First-principles data

LAK gives tetragonal BaNi2P4 (remark: doubtful: it includes the strain energy of another functional's geometry) a heat of formation of -0.64 eV atom⁻¹.
optB86b-vdW predicts that Tl4InBr3I2 (space group C2/m) has a calculated band-gap energy of 1.77 eV.
r2SCAN gives Y2SbSe (space group R-3m) a wavenumber of the lowest-lying optical phonon at the Brillouin zone centre (negative if imaginary) of 122.3 cm^-1.
r²SCAN0 gives SrFI (space group P4/nmm) a calculated minimum direct band gap of 6.588 eV.
HSE06 gives LiVTe2 (space group P6_3/mmc) (under biaxial strain of -1% in the (0001) plane) (remark: without LO-TO splitting) a maximum zone-center phonon frequency (no LO-TO splitting) of 351 cm^-1.
HSE06 predicts that SrAuSb (space group P-6m2) (+1.6% uniaxial strain along [11-20]) has a V/N of 28.6 Å³/atom. Experimentally, unstrained SrAuSb (P63/mmc) has a volume of 27.40 Å³/atom (diffraction).
SCAN gives SrAgSb (space group P-6m2) an electronic density of states near the Fermi level (within about 0.2 eV) of 0.188 states/eV per atom and an average Fermi velocity of 3.851 10⁵ m/s.
HSE06 predicts that TlGa4AlP6 (space group P3m1) has a C13 of 40.03 GPa, a C33 of 171.7 GPa, a C44 of 43.88 GPa, a Poisson's ratio (Voigt–Reuss–Hill average) of 0.247, a longitudinal acoustic velocity (polycrystalline average) of 5.750 km s⁻¹ and a polycrystalline shear wave velocity of 3.331 km s⁻¹.
PET-OMat-S (machine-learned potential) predicts that SnGe4SSe4 (space group R3m) (remark: without LO-TO splitting) has a maximum zone-center phonon frequency (no LO-TO splitting) of 248 cm^-1.
PET-OMAD-S (machine-learned potential) predicts that BaMg3La2 (space group P4/mmm) (uniaxially strained by -4.5% along [110], zero transverse strain) has a wavenumber of the lowest-lying optical phonon at the Brillouin zone centre (negative if imaginary) of 53.35 cm^-1.
PBEsol predicts that Rb2CrBr4 (space group I4/mmm) has a K0 of 20 GPa.
HISS gives Mg2CdZn2Te5 (space group R3m) a V/N of 31.7 Å³/atom.
HSEsol predicts that Ba2LaTaO6 (space group R-3) (-3% biaxial strain in the (0001) plane, other dimensions held) has a calculated band-gap energy of 5.22 eV.
PBEsol predicts that K2NaLiZn2Te4 (space group C222) has a polycrystalline shear wave velocity of 1.455 km s⁻¹ and a Debye temperature from elastic constants of 157.8 K.
PET-OMat-S (machine-learned potential) gives MgPt4AgSb (space group P4/mmm) an arithmetic mean of the Voigt and Reuss shear moduli of 52.13 GPa, a VRH-averaged elastic modulus E of 139.6 GPa, a C11 of 193.5 GPa, a C12 of 121.6 GPa, a C13 of 120.5 GPa and a C33 of 188.0 GPa.
PBEsol gives Li2TaBiO6 (space group R3) (under biaxial strain of +1% in the (0001) plane) (remark: without LO-TO splitting) a maximum zone-center phonon frequency (no LO-TO splitting) of 764 cm^-1.